Computed values

Crystal	Space group	System	Method	Remark	Result	experimental value
IrMgRbCl₆	P312	-	PET-MAD-S 1.6 (machine-learned potential)	-	mean atomic volume 28.2 Å³ per atom	-
B2 GaCo	-	at 20 GPa	r2SCAN+SOC	-	near-Fermi-level density of states (DOS, window half-width ≈ 0.2 eV) 0.531 states/eV per atom; avg. Fermi velocity vF 2.937 10⁵ m/s	-
C6H4ClNO	P21	+1% biaxial strain in the (100) plane	PBEsol+D3(BJ)	-	calculated Eg 0.59 eV	-
ZnPtY₂O₆	R3̄	-	HSE06	-	calculated Eg 3.71 eV	-
tetragonal TiSnO₃	-	-	WC	doubtful	CBM effective mass 1.00 m_e	-
GaSnF₅	C2/c	-	SOGGA	-	mean atomic volume 14.7 Å³ per atom	-
AlRh₂Fe	P4/mmm	on the lattice of FeRh2In	SCAN+rVV10	-	near-Fermi-level density of states (DOS, window half-width ≈ 0.2 eV) 0.504 states/eV per atom; avg. Fermi velocity vF 3.452 10⁵ m/s; DOS spin polarization near EF -49.97 %; largest single-site spin moment (m_max) 3.476 μB	-
ScY₃O₆	R3̄	+1.5% biaxial strain in the (10-10) plane	PBEsol	-	CBM effective mass 0.54 m_e	-
PdZrF6	R-3	-	LDA (VWN)	-	near-Fermi-level density of states (DOS, window half-width ≈ 0.2 eV) 1.034 states/eV per atom	-
C16H14IN3Se2	P1	-	HSEsol	-	calculated Eg 3.28 eV	-
ordered Si₀.₃₇₅Ge₀.₆₂₅	R3m	+1.5% biaxial strain in the (0001) plane	B3PW91	-	calculated smallest valence-to-conduction band gap at the same k-point 1.264 eV	-
ordered Cd₀.₂₅Zn₀.₅Hg₀.₂₅Te	I4̄	-	PET-MAD-S 1.6 (machine-learned potential)	-	B0 43 GPa	-
AlCr₂ScO₆	R3	+1.6% uniaxial strain along [0001], other dimensions held	HSE06	-	calculated Eg 4.39 eV	-
HfCuSi	Pnma	-	r2SCAN	-	near-Fermi-level density of states (DOS, window half-width ≈ 0.4 eV) 0.388 states/eV per atom	-
Zn2In2GaGe	P1	-1.6% biaxial strain in the (001) plane	HISS+SOC	-	near-Fermi-level density of states (DOS, window half-width ≈ 0.2 eV) 0.298 states/eV per atom	-
In5GaAs2Sb4	Pm	+1% uniaxial strain along [010]	PBEsol	-	mean atomic volume 25.2 Å³ per atom	-
LaBaO	P4/nmm	-	r2SCAN	-	E_form -2.03 eV atom⁻¹	-
BiCoRh₂	I4/mmm	spins up-up-down	LDA	-	total magnetic moment per atom 0.16 Bohr magnetons per atom	-
SrB6	Pm-3m	-	RPA@r2SCAN	-	E_form -0.50 eV atom⁻¹	formation enthalpy -50.4 kcal/mol (298 K)
Na2ZnBr4	Cmmm	-	r2SCAN	-	mean atomic volume 27.9 Å³ per atom	Na2ZnBr4 (Pnma): volume 29.81 Å³/atom (diffraction)
Zr₂TiS₂Se₄	P3m1	at 0.5 GPa	LDA	-	calculated Eg 0.00 eV	-
BaCsH₃	Pm3̄m	-	PBEsol+SOC	-	calculated Eg 1.86 eV	-
Ga₄CuPdTi₂	Amm2	on the lattice of Ti2PdAuGa4	WC	-	near-Fermi-level density of states (DOS, window half-width ≈ 0.2 eV) 0.690 states/eV per atom	-
C₆H₃Cl₃	C2/c	-2.4% biaxial strain in the (001) plane	GW (G0W0@r2SCAN)	-	calculated Eg 6.34 eV	-
Be₃HgS₃Te	R3m	-	PBEsol	without LO-TO splitting	highest phonon wavenumber at q = 0 (without LO–TO splitting) 622 1/cm	-
ZnS	P3m1	-	r2SCAN	-	mean atomic volume 19.5 Å³ per atom	ZnS (P63mc): volume 19.81 Å³/atom (diffraction)
BiMn₂Na₃O₆	C2	+2.25% biaxial strain in the (001) plane	WC	-	CBM effective mass 1.49 m_e	-
In₃Au₃Ni₃Cu	P3m1	-	PBEsol	-	mean atomic volume 16.5 Å³ per atom	-
BeMgSe₂	P3m1	-	PET-MAD-S 1.6 (machine-learned potential)	-	E_form -1.10 eV atom⁻¹	-
C₉H₃Cl₂NO₂S	C2/c	-	r2SCAN+D4	-	E_form -0.14 eV atom⁻¹	-
GaBNP	Cmm2	-	rVV10	-	mean atomic volume 16.8 Å³ per atom	-
AlMoVGe₃	Cm	on the lattice of VMoSiGe3	r2SCAN	-	nearest-neighbor distance averaged over all atoms 2.621 angstrom; average Al-site bond length (10 nearest neighbors) 2.679 angstrom	-